PBEsol run on In2S2Se (space group Imm2) (remark: without LO-TO splitting) finished: highest zone-center phonon frequency = 293 cm⁻¹
SevenNet-l3i5 (machine-learned potential) run on SrPdGa (space group P-6m2) finished: volume = 25.4 Å³ per atom
LDA+U run on CsErS2 (space group R-3m) finished: net magnetic moment = 0.75 μB per atom
PBEsol run on CaCuPtSi2 (space group I-4m2), -1.2% (001) biaxial strain finished: density of states within about 0.2 eV of the Fermi level = 0.465 states/eV per atom, energy relative to the unstrained cell = 2.442 meV/atom, mean in-plane stress, positive in tension = -1.921 GPa
DD-RSH-CAM run on KBSiS4 (space group I-4) finished: calculated band gap = 5.23 eV
r²SCAN run on A-type Y2O3 (space group P-3m1), +2.25% uniaxial strain parallel to [1-100] finished: mean transverse strain = -0.901 %
PBEsol run on MgNb2S6 (space group C2/m) finished: bulk modulus = 25 GPa
r²SCAN run on Ti2PtN (space group R-3m), on the lattice of Ti2RhN finished: calculated band gap = 0.00 eV
PBEsol run on Si (space group Ia-3), P = 4 GPa finished: volume = 17.2 Å³ per atom [measured: Si (Ia-3) at ambient pressure: volume = 18.26 Å³/atom (diffraction)]
MACE-MPA-0 (machine-learned potential) run on Li2ScGaSe4 (space group I-4) finished: volume = 25.7 Å³ per atom
r²SCAN run on Hf5Zn (space group P-62m) finished: bulk modulus = 107 GPa
TM run on BaAg2Te2 (space group I4/mmm) finished: volume = 28.1 Å³ per atom
PBEsol run on Mo4InGeC2 (space group P-6m2) finished: formation energy = -0.13 eV per atom
PBEsol run on ZnSe, +1.8% [110]/[001] shear strain finished: energy relative to the unstrained cell = 0.898 meV/atom, shear stress = 0.713 GPa
BEEF-vdW run on Ca3Ag (space group P-6m2) finished: lowest optical phonon at the zone centre (negative if imaginary) = 57.49 cm⁻¹
PBEsol run on Ti4C5 (space group I4/m), using the Ti4N5 cell parameters (remark: without LO-TO splitting) finished: highest zone-center phonon frequency = 687 cm⁻¹